{"formula": "PtSi", "sg": "No. 221", "xc": "PBE", "remark": "doubtful: it includes the strain energy of another functional's geometry", "energy of formation [eV/atom]": -0.20, "observed": "PtSi (Pnma): formation enthalpy = -120 kJ/mol (298.15 K)"}
{"formula": "KSrVO4", "sg": "Pnma", "case": "-1.5% biaxial strain in the (100) plane", "xc": "rSCAN", "remark": "doubtful", "mean electron mass [m_e]": 7.35}
{"formula": "A15 Mo3Ga", "case": "+2.25% (001) biaxial strain", "xc": "PBE", "density of states within about 0.2 eV of the Fermi level [states/eV per atom]": 0.484, "energy relative to the unstrained cell [meV/atom]": 21.07, "mean in-plane stress, positive in tension [GPa]": 9.486}
{"formula": "ordered AlIn0.5Ga0.5O3", "sg": "No. 187", "xc": "HSE06@PBE", "theoretical band gap [eV]": 3.33}
{"formula": "fluorite CdF2", "sg": "Fm-3m", "case": "at 4.5 GPa", "xc": "GW (G0W0@PBE)", "theoretical smallest direct gap [eV]": 6.498, "observed": "CdF2 (Fm-3m) at ambient pressure: smallest direct gap = 8.4 eV"}
{"formula": "TaC", "sg": "No. 189", "case": "in the TaN lattice", "xc": "PW91", "density of states within about 0.2 eV of the Fermi level [states/eV per atom]": 0.663}
{"formula": "Sr2ZrTiO6", "sg": "Fm-3m", "case": "+2% biaxial strain in the (111) plane, other dimensions held", "xc": "r²SCAN", "mean electron mass [m_e]": 0.66}
{"formula": "Pb2FeNbO6", "sg": "Pmm2", "xc": "WC", "net moment [μB/atom]": 0.50}